1. Ga2BNAs2 (space group P3m1): GGA-PBEsol energy of formation -0.1 eV per atom
2. CdF2 (space group Pnma), (010) in-plane biaxial strain of +3%: GGA-PBEsol (remark: doubtful: two programs disagree under PBEsol) hole mass (harmonic mean over directions) 6.059 m_e
3. ULi6O6 (space group R-3m), uniaxial strain ∥ [1-100]: +3%, transverse dimensions constant: r²SCAN (remark: without LO-TO splitting) top optical phonon 706 cm⁻¹
4. NaCl-type BiSc: LDA energy of formation -0.8 eV per atom
5. Ba2Co3O5 (space group Immm): OFR2 density of states within about 0.2 eV of the Fermi level 0.419 states/eV per atom, spin polarisation near the Fermi level -37.81 %, largest spin moment on one atom 2.369 μB
6. RuPtAl2 (space group Fmm2): HSE calculated band gap 0.0 eV
7. Ga4NAs2P (space group R3m): mBEEF volume 19 Å³ per atom
8. Mg3STe2 (space group Imm2): r²SCAN mean electron mass 0.23 electron masses
9. CuNiCo2 (space group P21/m): BEEF-vdW net moment 0.9 μB per atom
10. BiNiNb2 (space group P21/m), (010) in-plane biaxial strain of -0.5%: HSE calculated band gap 0.0 eV
11. GaPb2O3Br (space group P4/nmm), at 9 GPa: HSE calculated band gap 2.5 eV
12. AgGdOS (space group P4/nmm): MACE-MPA-0 (machine-learned potential) (remark: without LO-TO splitting) top optical phonon 477 cm⁻¹
13. orthorhombic antiperovskite Ca3SiO (space group Pnma), at 4.5 GPa: SOGGA volume 19 Å³ per atom [experimental value: Ca3SiO (Pnma) at ambient pressure: volume 20.98 Å³/atom (diffraction)]
14. Al3MoTi2 (space group Cmmm): PET-OMat-S (machine-learned potential) shear modulus (Hill average) 66.02 GPa, Young's modulus (Hill average) 169.3 GPa, Poisson's ratio (Hill average) 0.282, longitudinal speed of sound in a polycrystal 6.754 km/s, transverse speed of sound in a polycrystal 3.719 km/s, elastic Debye temperature 491.7 K
15. Mn2CoAl (space group F-43m), +0.75% biaxial strain in the (110) plane: HSE calculated band gap 0.0 eV
16. SrZnTi2N4 (space group P4mm): r²SCAN energy of formation -1.2 eV per atom
17. ScKC2O6 (space group R-3): r²SCAN mean electron mass 1.20 electron masses
18. Ti4RuAu (space group P4/mmm): AM05 density of states within about 0.2 eV of the Fermi level 0.639 states/eV per atom
19. InSbCl6 (space group C2/m): r²SCAN+D3(BJ) hole mass (harmonic mean over directions) 1.070 m_e
20. Ti3CrC4 (space group Cmmm): HSE density of states within about 0.2 eV of the Fermi level 0.152 states/eV per atom, spin polarisation near the Fermi level 46.33 %, largest spin moment on one atom 2.312 μB
21. HgCdMgS3 (space group C2221): GGA-PBEsol energy of formation -0.7 eV per atom
22. RbBaCl3 (space group R-3): mBEEF (remark: doubtful: it includes the strain energy of another functional's geometry) energy of formation -2.6 eV per atom
23. Mg6S5Se (space group R3m): r²SCAN hole mass (harmonic mean over directions) 0.764 m_e
24. In2Ca3Ge4 (space group C2/m): HSE (remark: doubtful: it includes the strain energy of another functional's geometry) energy of formation -0.4 eV per atom
25. Al3InAsPSb2 (space group I212121), cell parameters taken from InGa3AsPSb2: evGW0@r²SCAN calculated smallest direct gap 1.726 eV
26. tetragonal CHN (space group I4mm), at 0.5 GPa: r²SCAN+D3(BJ) (remark: without LO-TO splitting) top optical phonon 3200 cm⁻¹
27. ScLiAlSn (space group Pmmm): r²SCAN density of states within about 0.2 eV of the Fermi level 0.269 states/eV per atom, mean Fermi velocity 7.080 10⁵ m/s, shear modulus (Hill average) 53.83 GPa, Young's modulus (Hill average) 126.8 GPa, Poisson's ratio (Hill average) 0.178, longitudinal speed of sound in a polycrystal 5.649 km/s
28. fcc Ar (space group Fm-3m), at 1.5 GPa: HSE06+BSE binding energy of the lowest direct exciton 1.898 eV, energy of the lowest bright exciton 8.627 eV, refractive index at 589 nm with excitons 1.490 [experimental value: Ar (solid, Fm-3m) at ambient pressure: exciton binding energy 2.08 eV (20 K, n = 1 exciton, including central cell correction, vacuum ultraviolet reflectance), refractive index 1.29 (at 488 nm, 60 K)]
29. CaCoFeGe2 (space group I-4m2), on the lattice of CaIrFeGe2: r²SCAN density of states within about 0.2 eV of the Fermi level 0.563 states/eV per atom, spin polarisation near the Fermi level -13.05 %, largest spin moment on one atom 2.789 μB
30. Ru5Co3 (space group Im-3m): HSE density of states within about 0.2 eV of the Fermi level 0.617 states/eV per atom, spin polarisation near the Fermi level -32.01 %, largest spin moment on one atom 2.388 μB
31. TlCuTe2 (space group P-4m2): MACE-MPA-0 (machine-learned potential) (remark: without LO-TO splitting) top optical phonon 146 cm⁻¹
32. PtAuAg2 (space group R-3m), +1.2% uniaxial strain along [0001]: r²SCAN mean transverse strain -0.343 %